With WC, we obtain for RbScS2 in P63/mmc a calculated minimum direct band gap of 2.468 eV.
Calculations on orthorhombic TeSe$_{3}$O$_{8}$ in Ama2, orthorhombic (uniaxially strained by -1% along [010]) with rVV10 yield a calculated minimum direct band gap of 3.108 eV.
With DFT (r2SCAN), we obtain for Ag2CuSbSe4 in I-42m a volume per atom of 26 A^3/atom.
With TASK, we obtain for ZnCdSSe in Pmm2 a calculated band gap of 2.4 eV. In experiments on Cd0.5Zn0.5S0.5Se0.5 (wurtzite, P63mc), the band gap is 2.45 eV (film, 300 K, optical transmission).
Calculations on delta-Ga$_{2}$O$_{3}$ (4.5 GPa) with PET-OMat-S (machine-learned potential) yield a volume per atom of 10 A^3/atom. As measured, Ga2O3 (C2/m) at ambient pressure has a volume of 10.44 Å³/atom (273 K, diffraction).
With hybrid DFT (HSE06), we obtain for ScNbGe in P4/nmm a calculated band gap of 0.0 eV.
With DFT (r2SCAN), we obtain for Lu2Sc3In2N7 in R3m a volume per atom of 12 A^3/atom.
Calculations on orthorhombic MgPb$_{2}$S$_{2}$Se in Immm, orthorhombic with PET-OMat-S (machine-learned potential) yield a ΔH$_{f}$ of -0.8 eV atom⁻¹.